Computed values

HfSSe₂ (P2₁/m) was studied in r2SCAN+rVV10, where its hydrostatic pressure coefficient of the energy gap equals -91.4 meV/GPa, its calculated band-gap deformation potential dE_g/d ln V equals 3.41 eV, its calculated dE_g^dir/d ln V equals 4.09 eV and its bulk modulus −V(∂P/∂V) equals 37.3 GPa.
Within r2SCAN+rVV10, C₂₂H₂₈K₂O₁₄ (P-1) is found to have a hydrostatic pressure coefficient of the energy gap of -96.8 meV/GPa, a calculated band-gap deformation potential dE_g/d ln V of 1.78 eV, a calculated dE_g^dir/d ln V of 1.39 eV and a bulk modulus −V(∂P/∂V) of 18.4 GPa.
NiRuSn₂Ta₂ (I-42d) was studied in r2SCAN, where its hydrostatic pressure coefficient of the energy gap equals -3.5 meV/GPa, its calculated band-gap deformation potential dE_g/d ln V equals 0.60 eV, its calculated dE_g^dir/d ln V equals 0.73 eV and its bulk modulus −V(∂P/∂V) equals 173 GPa.
Within r2SCAN+U, tapiolite-(Mn) (MnO₆Ta₂) is found to have a hydrostatic pressure coefficient of the energy gap of -29.0 meV/GPa, a calculated band-gap deformation potential dE_g/d ln V of 5.65 eV, a calculated dE_g^dir/d ln V of 5.65 eV, a d ln M/d ln V of 0.12 and a bulk modulus −V(∂P/∂V) of 195 GPa.
Within r2SCAN, MoO₈Sc₂Zr (Cmmm) is found to have a hydrostatic pressure coefficient of the energy gap of 5.8 meV/GPa, a calculated band-gap deformation potential dE_g/d ln V of -1.09 eV, a calculated dE_g^dir/d ln V of -1.14 eV and a bulk modulus −V(∂P/∂V) of 189 GPa.
C₁₀H₁₂S₄ (P-1) was studied in r2SCAN+rVV10, where its hydrostatic pressure coefficient of the energy gap equals -8.6 meV/GPa, its calculated band-gap deformation potential dE_g/d ln V equals 0.10 eV, its calculated dE_g^dir/d ln V equals 0.66 eV and its bulk modulus −V(∂P/∂V) equals 11.6 GPa.
Sr2TaN3 (Cmc21) was studied in r2SCAN, where its hydrostatic pressure coefficient of the energy gap equals 42.0 meV/GPa, its calculated band-gap deformation potential dE_g/d ln V equals -3.71 eV, its calculated dE_g^dir/d ln V equals -2.92 eV and its bulk modulus −V(∂P/∂V) equals 88.3 GPa.
Within r2SCAN+U, Ca2AlMoO6 (P21/c) is found to have a hydrostatic pressure coefficient of the energy gap of -6.9 meV/GPa, a calculated band-gap deformation potential dE_g/d ln V of 1.30 eV, a calculated dE_g^dir/d ln V of 0.41 eV, a d ln M/d ln V of 0.29 and a bulk modulus −V(∂P/∂V) of 188 GPa.
Within r2SCAN, Cu₂Rb₂S₄Ti (P4₂/mcm) is found to have a hydrostatic pressure coefficient of the energy gap of -10.1 meV/GPa, a calculated band-gap deformation potential dE_g/d ln V of 0.37 eV, a calculated dE_g^dir/d ln V of 1.19 eV and a bulk modulus −V(∂P/∂V) of 36.3 GPa.
SSeSi (Ima2) was studied in r2SCAN+rVV10, where its hydrostatic pressure coefficient of the energy gap equals -233 meV/GPa, its calculated band-gap deformation potential dE_g/d ln V equals 2.81 eV, its calculated dE_g^dir/d ln V equals 1.69 eV and its bulk modulus −V(∂P/∂V) equals 12.1 GPa.
PRuSe (P2₁/c) was studied in r2SCAN, where its hydrostatic pressure coefficient of the energy gap equals 5.9 meV/GPa, its calculated band-gap deformation potential dE_g/d ln V equals -0.97 eV, its calculated dE_g^dir/d ln V equals -1.48 eV and its bulk modulus −V(∂P/∂V) equals 163 GPa.
CuC4N10H10Br2 (P-1) was studied in r2SCAN+rVV10, where its hydrostatic pressure coefficient of the energy gap equals 6.6 meV/GPa, its calculated band-gap deformation potential dE_g/d ln V equals -0.12 eV, its calculated dE_g^dir/d ln V equals 1.74 eV and its bulk modulus −V(∂P/∂V) equals 17.8 GPa.
Within r2SCAN, InO₆Sr₂Ta (P2₁/c) is found to have a hydrostatic pressure coefficient of the energy gap of 44.1 meV/GPa, a calculated band-gap deformation potential dE_g/d ln V of -7.12 eV and a bulk modulus −V(∂P/∂V) of 162 GPa.
MgO₁₀P₂V₂ (C2/m) was studied in r2SCAN+U, where its hydrostatic pressure coefficient of the energy gap equals -4.3 meV/GPa, its calculated band-gap deformation potential dE_g/d ln V equals 0.48 eV, its calculated dE_g^dir/d ln V equals 0.74 eV, its d ln M/d ln V equals 0.29 and its bulk modulus −V(∂P/∂V) equals 112 GPa.
Within r2SCAN+rVV10, EuHI (P4/nmm) is found to have a hydrostatic pressure coefficient of the energy gap of -81.6 meV/GPa, a calculated band-gap deformation potential dE_g/d ln V of 1.39 eV, a calculated dE_g^dir/d ln V of 0.92 eV, a d ln M/d ln V of 0.00 and a bulk modulus −V(∂P/∂V) of 17.1 GPa.
Within r2SCAN, CrIn₂S₆Y (R3) is found to have a hydrostatic pressure coefficient of the energy gap of 21.2 meV/GPa, a calculated band-gap deformation potential dE_g/d ln V of -1.77 eV, a calculated dE_g^dir/d ln V of -1.33 eV, a d ln M/d ln V of 0.38 and a bulk modulus −V(∂P/∂V) of 83.7 GPa.
ordered Rb₀.₂₅Na₀.₇₅Li₃SiO₄ (I4/m) was studied in r2SCAN, where its hydrostatic pressure coefficient of the energy gap equals 81.8 meV/GPa, its calculated band-gap deformation potential dE_g/d ln V equals -6.33 eV, its calculated dE_g^dir/d ln V equals -6.39 eV and its bulk modulus −V(∂P/∂V) equals 77.4 GPa.
Within r2SCAN, CdO (P6₃mc) is found to have a hydrostatic pressure coefficient of the energy gap of -1.5 meV/GPa, a calculated band-gap deformation potential dE_g/d ln V of 0.17 eV, a calculated dE_g^dir/d ln V of 0.17 eV and a bulk modulus −V(∂P/∂V) of 107 GPa. In experiments on CdO (Fm-3m), the bulk modulus is 150 GPa (powder, high-pressure X-ray diffraction).
F₅FeK₂ (C2/m) was studied in r2SCAN+U, where its hydrostatic pressure coefficient of the energy gap equals 2.6 meV/GPa, its calculated band-gap deformation potential dE_g/d ln V equals -0.10 eV, its calculated dE_g^dir/d ln V equals -0.12 eV, its d ln M/d ln V equals 0.01 and its bulk modulus −V(∂P/∂V) equals 39.3 GPa.
Sr2Ge3O8 (C2/m) was studied in r2SCAN, where its hydrostatic pressure coefficient of the energy gap equals 47.5 meV/GPa, its calculated band-gap deformation potential dE_g/d ln V equals -6.41 eV, its calculated dE_g^dir/d ln V equals -6.96 eV and its bulk modulus −V(∂P/∂V) equals 135 GPa.
Bi₂Sn₃Te₆ (R-3m) was studied in r2SCAN+rVV10, where its hydrostatic pressure coefficient of the energy gap equals -74.3 meV/GPa, its calculated band-gap deformation potential dE_g/d ln V equals 2.61 eV, its calculated dE_g^dir/d ln V equals 2.61 eV and its bulk modulus −V(∂P/∂V) equals 35.2 GPa.
Within r2SCAN+U, SnV2WO8 (Cmmm) is found to have a hydrostatic pressure coefficient of the energy gap of -15.6 meV/GPa, a calculated band-gap deformation potential dE_g/d ln V of 3.42 eV, a calculated dE_g^dir/d ln V of 3.42 eV, a d ln M/d ln V of 0.29 and a bulk modulus −V(∂P/∂V) of 220 GPa.
Within r2SCAN+rVV10, C₁₆H₁₂O₂ (P2₁) is found to have a hydrostatic pressure coefficient of the energy gap of -83.9 meV/GPa, a calculated band-gap deformation potential dE_g/d ln V of 1.05 eV, a calculated dE_g^dir/d ln V of 0.72 eV and a bulk modulus −V(∂P/∂V) of 12.5 GPa.
Within r2SCAN, YTi2TaO8 (C2/m) is found to have a hydrostatic pressure coefficient of the energy gap of -23.8 meV/GPa, a calculated band-gap deformation potential dE_g/d ln V of 3.17 eV, a calculated dE_g^dir/d ln V of 1.15 eV and a bulk modulus −V(∂P/∂V) of 133 GPa.
K3Cu(CN)4 (R3c) was studied in r2SCAN, where its hydrostatic pressure coefficient of the energy gap equals -60.8 meV/GPa, its calculated band-gap deformation potential dE_g/d ln V equals 1.10 eV, its calculated dE_g^dir/d ln V equals 1.29 eV and its bulk modulus −V(∂P/∂V) equals 18.1 GPa.
Within r2SCAN+U, AsCrMnO₆ (P4₂nm) is found to have a hydrostatic pressure coefficient of the energy gap of 18.5 meV/GPa, a calculated band-gap deformation potential dE_g/d ln V of -4.45 eV, a d ln M/d ln V of 0.42 and a bulk modulus −V(∂P/∂V) of 240 GPa.
InScTe₃Zn (Cmcm) was studied in r2SCAN+rVV10, where its hydrostatic pressure coefficient of the energy gap equals -119 meV/GPa, its calculated band-gap deformation potential dE_g/d ln V equals 3.48 eV, its calculated dE_g^dir/d ln V equals 2.41 eV and its bulk modulus −V(∂P/∂V) equals 29.2 GPa.
Bi₂Ca₂Mg (P2₁/c) was studied in r2SCAN+rVV10, where its hydrostatic pressure coefficient of the energy gap equals -73.8 meV/GPa, its calculated band-gap deformation potential dE_g/d ln V equals 2.55 eV, its calculated dE_g^dir/d ln V equals 2.55 eV and its bulk modulus −V(∂P/∂V) equals 34.5 GPa.
Within r2SCAN, CoIrSi₂V₂ (Pm) is found to have a hydrostatic pressure coefficient of the energy gap of -5.2 meV/GPa, a calculated band-gap deformation potential dE_g/d ln V of 1.10 eV, a calculated dE_g^dir/d ln V of 0.80 eV and a bulk modulus −V(∂P/∂V) of 211 GPa.
Within r2SCAN, Cu₂MgS₄Si (I-42m) is found to have a hydrostatic pressure coefficient of the energy gap of 68.8 meV/GPa, a calculated band-gap deformation potential dE_g/d ln V of -5.59 eV, a calculated dE_g^dir/d ln V of -5.59 eV and a bulk modulus −V(∂P/∂V) of 81.2 GPa.
O₃Ti₂ (Immm) was studied in r2SCAN+U, where its hydrostatic pressure coefficient of the energy gap equals -23.1 meV/GPa, its calculated band-gap deformation potential dE_g/d ln V equals 4.23 eV, its calculated dE_g^dir/d ln V equals 3.97 eV, its d ln M/d ln V equals 0.68 and its bulk modulus −V(∂P/∂V) equals 183 GPa. As measured, O3Ti2 (R-3c) has a bulk modulus of 206 GPa (powder, synchrotron X-ray diffraction in a diamond anvil cell).
BiO₈Sc₂Ta (Cmmm) was studied in r2SCAN, where its hydrostatic pressure coefficient of the energy gap equals 30.9 meV/GPa, its calculated band-gap deformation potential dE_g/d ln V equals -5.62 eV, its calculated dE_g^dir/d ln V equals -5.62 eV and its bulk modulus −V(∂P/∂V) equals 182 GPa.